Calculated properties

- Mg₂BeHg₃Se₃Te₃ (Cm, monoclinic): PET-MAD-S 1.6 (machine-learned potential) E_f -0.61 eV atom⁻¹
- ordered CuGe₀.₅Si₀.₅As₂ (I4̄2m, tetragonal): BEEF-vdW calculated band-gap energy 0.00 eV
- KNa₂Au₃C₆ (C2/m, monoclinic): DFT (PBEsol) average volume per atom 19.8 Å3/atom
- TaMn4Ru (F-43m): PET-OMat-S (machine-learned potential) (remark: without LO-TO splitting) ω_max(Γ) 277 1/cm
- Cd₃STe₂ (Imm2, orthorhombic): DFT (LDA) (remark: doubtful: it includes the strain energy of another functional's geometry) E_f -0.43 eV atom⁻¹
- Au₅Ag (P6̄2m, hexagonal): TM (remark: doubtful: it includes the strain energy of another functional's geometry) E_f -0.02 eV atom⁻¹
- ordered KGa₀.₅In₀.₅O₂ (P2/m, monoclinic): r2SCAN+rVV10 average volume per atom 13.1 Å3/atom
- Ga₂PbBr₆ (R3, rhombohedral): HSE06+D3 unit-cell parameter a 6.994 Å, c-axis length 22.75 Å, D_calc 4.269 g/cc, mean nearest-neighbour distance 2.472 Å, smallest first-neighbour distance of lead 3.081 Å, longest Pb bond length in the first coordination shell 3.085 Å
- KVTe₃ (C222₁, orthorhombic): TM (remark: doubtful: the cell isn't fully relaxed) E_f -0.56 eV atom⁻¹
- BaCaMg (I4mm, tetragonal): hybrid DFT (HSE06) mean density of states in a window of roughly ±0.2 eV centred on EF 0.969 states/eV per atom, ⟨vF⟩ 3.249 10⁵ m/s
- Fe2NiTe3 (R-3c): DFT (r2SCAN) calculated band-gap energy 0.00 eV
- LaScSe₂ (R3̄m, rhombohedral), using the YScSe₂ cell parameters: DFT (PBEsol) mean density of states in a window of roughly ±0.2 eV centred on EF 0.533 states/eV per atom, ⟨vF⟩ 6.087 10⁵ m/s, unscreened plasma energy averaged over polarisation directions 5.500 eV, ab-plane unscreened plasma frequency 5.330 eV, Drude ħω_p (c-axis component) 5.826 eV, directionally averaged resistivity–mean free path product 11.72 10⁻¹⁶ Ω m²
- inverse perovskite Ca₃SnO: DFT (PBEsol) average volume per atom 21.8 Å3/atom [lab value: volume 22.59 Å³/atom (diffraction)]
- MgCu₃ (I4/mmm, tetragonal): DFT (PBEsol) mean density of states in a window of roughly ±0.2 eV centred on EF 0.300 states/eV per atom, ⟨vF⟩ 10.64 10⁵ m/s, unscreened plasma energy averaged over polarisation directions 8.470 eV, ab-plane unscreened plasma frequency 8.330 eV, Drude ħω_p (c-axis component) 8.742 eV, directionally averaged resistivity–mean free path product 7.439 10⁻¹⁶ Ω m²
- SrAg₂Sn₂ (I4/mmm, tetragonal): r2SCAN+SOC mean density of states in a window of roughly ±0.2 eV centred on EF 0.326 states/eV per atom
- MgSnN2 (Pna21): DFT (r2SCAN) one-third of the trace of the high-frequency dielectric tensor 5.505, zero-frequency electronic refractive index (directional average) 2.346
- ordered Rb₀.₅Li₀.₅O (P6₃/mmc, hexagonal): DFT (r2SCAN) lowest optical phonon frequency at Γ (imaginary shown as negative) -119.7 1/cm, one-third of the trace of the high-frequency dielectric tensor 2.766, zero-frequency electronic refractive index (directional average) 1.663, birefringence n∥ − n⊥ relative to the optic axis 0.178
- TaFeCoPb (F4̄3m, cubic): DFT (LDA) E_f 0.13 eV atom⁻¹
- NbAuAl (I4mm, tetragonal): RPA@r2SCAN E_f -0.31 eV atom⁻¹
- L21 MnFe₂Ga (Fm3̄m, cubic): hybrid DFT (HSE06) (remark: not the ground state; doubtful) lowest optical phonon frequency at Γ (imaginary shown as negative) -127.3 1/cm
- Li2RbPSe3S (Cm): PET-OMat-S (machine-learned potential) bulk modulus B 24 GPa
- ZnMoN₂ (P6₃/mmc, hexagonal), -0.5% (0001) biaxial strain: DFT (r2SCAN) calculated minimum direct band gap 1.730 eV
- Al₂Ga₂GeO₈ (C2/m, monoclinic): AK13 one-third of the trace of the high-frequency dielectric tensor 3.114, zero-frequency electronic refractive index (directional average) 1.765
- MnRh₂Al₃ (P4/mmm, tetragonal): hybrid DFT (HSE06) (remark: without LO-TO splitting) ω_max(Γ) 395 1/cm